## Nb3Si5As (space group C2, no. 5)
HSE06 results
formation energy: -0.58 eV per atom

## Al4ZnSb4S (space group R3m, no. 160), [0001]–[1-100] shear strain: +3.38%
LDA results
energy relative to the unstrained cell: 2.565 meV/atom
shear stress: 0.905 GPa

## ZnCs4As2 (space group R-3m, no. 166)
r2SCANh results
computed band gap: 1.45 eV

## Ga2AlSbAs2 (space group Cm)
LDA results
formation energy: -0.30 eV per atom

## Al4GaN5 (space group I4/m, no. 87), uniaxially strained by +0.5% along [001]
rSCAN results
computed smallest direct gap: 4.465 eV

## In2AlMg (space group I-4m2, no. 119), ε_biax = +3% in the (001) plane, all other strains zero
LAK results
remark: doubtful
energy relative to the unstrained cell: 11.54 meV/atom

## NiAs-type MgTe (space group P63/mmc), +3% biaxial strain in the (11-20) plane, other dimensions held
HSE06 results
computed smallest direct gap: 2.393 eV
lab value: unstrained MgTe (F-43m): band gap 3.6 eV

## MgCd3HgSeTe4 (space group Cm)
PET-OMAD-S (machine-learned potential) results
transverse speed of sound in a polycrystal: 1.472 km/s
elastic Debye temperature: 153.9 K

## InAl4Sb5 (space group I-4m2)
r2SCAN+D3(BJ) results
computed band gap: 1.34 eV

## CoKSe2 (space group R3m, no. 160)
r2SCAN+rVV10 results
formation energy: -0.71 eV per atom

## GaK2O2F (space group P-3m1, no. 164)
PBEsol results
shear modulus (Hill average): 38.32 GPa
Young's modulus (Hill average): 100.4 GPa
elastic constant C11: 129.7 GPa
elastic constant C12: 80.33 GPa
elastic constant C13: 46.24 GPa

## CuAgV3 (space group I4mm, no. 107)
PBEsol results
resistivity times mean free path, ρλ (in the basal plane): 9.034 10⁻¹⁶ Ω m²
resistivity times mean free path, ρλ (along c): 13.22 10⁻¹⁶ Ω m²
Poisson's ratio (Hill average): 0.342
longitudinal speed of sound in a polycrystal: 5.657 km/s
transverse speed of sound in a polycrystal: 2.770 km/s
elastic Debye temperature: 390.2 K